1. HfTiSi2Te8, sheet: DFT-PBE formation energy -0.38 eV/atom
2. Al3P2As (P3m1), (11-20) surface plane, thickness t = 9.8 Å: PET-OMat-S (machine-learned potential) surface energy 0.81 J/m2
3. MoReSe4 (Cm), sheet, 2-layer slab: PBE+D3(BJ) work function 4.18 eV
4. Y2TaNbO7N (P1), dopants far apart: DFT-PBEsol net spin moment of the cell 2 μB, largest spin moment on one atom 0.539 μB, interaction energy of the pair (negative for attraction) -0.109 eV
5. TiSnSSe3 (Pm), sheet, 1-layer: PBE+D3(BJ) formation energy -0.64 eV/atom
6. MgCdAlGa3O8 (R3m): DFT-PBEsol density 5.516 g/cm³, mean distance to the nearest neighbour 1.971 Å, lattice constant a 6.000 Å, lattice constant c 14.51 Å, mean distance from Ga to its 6 nearest neighbours 2.008 Å, mean distance from Al to its 6 nearest neighbours 1.943 Å
7. SrCaOsH6 (F-43m): HSE06@PBE computed smallest direct gap 3.845 eV
8. IrPd (P4/mmm): DFT-PBEsol (remark: doubtful: it includes the strain energy of another functional's geometry) formation energy 0.20 eV/atom
9. RbKBrI (P4/mmm), neutral iodine-site vacancy, 32-atom simulation cell, with respect to the elemental phases: MACE-MPA-0 (machine-learned potential) formation energy 3.05 eV
10. MnCoSn (P63/mmc), (11-20) surface plane, thickness t = 6.4 Å: SevenNet-0 (machine-learned potential) surface energy 1.28 J/m2
11. RuNi (R-3m), (10-10) surface plane, thickness t = 5.3 Å: DFT-PBE density of states within about 0.2 eV of the Fermi level 2.002 states/eV per atom
12. ZrWC (P3m1): SevenNet-l3i5 (machine-learned potential) formation energy -0.34 eV/atom
13. MgZn3SSeTe2 (Pm): PET-OMat-S (machine-learned potential) transverse speed of sound in a polycrystal 2.171 km/s, elastic Debye temperature 242.2 K
14. scandium aluminate (R3c): DFT-PBE elastic Debye temperature 764.5 K
15. LaOs4As12 (Im-3), neutral As vacancy, 34-atom cell: DFT (r2SCAN) density of states within about 0.4 eV of the Fermi level 0.174 states/eV per atom
16. WMoC2 (Pmm2), neutral tungsten-site vacancy, 32-atom supercell: DFT-PBEsol mean outward shift of the defect site's first shell of neighbours 0.102 Å, largest shift of a host atom 0.107 Å
17. dihafnium silicide (I4/mcm): DFT (LDA) volume 17.8 Å³/atom
18. fluorite-type strontium chloride (Fm-3m), (111) surface plane, thickness t = 12.0 Å: PW91 computed smallest direct gap 5.606 eV; vs experiment: bulk SrCl2 (Fm-3m): band gap = 7.5 eV (Cl K and L2)
19. SrLi4CTe (R3m), (11-20) surface, 10.6 Å film: DFT-PBE mean distance to the nearest neighbour 2.351 Å, distance between the film's outermost nuclei 10.77 Å, shortest distance between two atoms 2.011 Å
20. Pb5S3Te2 (R-3m), (11-20) surface plane, thickness t = 8.6 Å: MACE-MPA-0 (machine-learned potential) surface energy 0.18 J/m2
21. rhodium, (311) surface plane, thickness t = 6.8 Å: PET-MAD-S 1.6 (machine-learned potential) surface energy 2.60 J/m2
22. Ga3P2As (Cmc21), (110) surface plane, thickness t = 11.4 Å: HSE06@PBE computed smallest direct gap 2.415 eV
23. dhcp cobalt, (0001) surface plane, thickness t = 6.0 Å: DFT-PBE work function 5.03 eV; vs experiment: Co (hcp, P63/mmc): work function = 5.1 eV ((0001) face, 300 K, photoemission)
24. Ti3SeS2 (Cm), (010) surface plane, thickness t = 9.8 Å: RPBE computed band gap 0.00 eV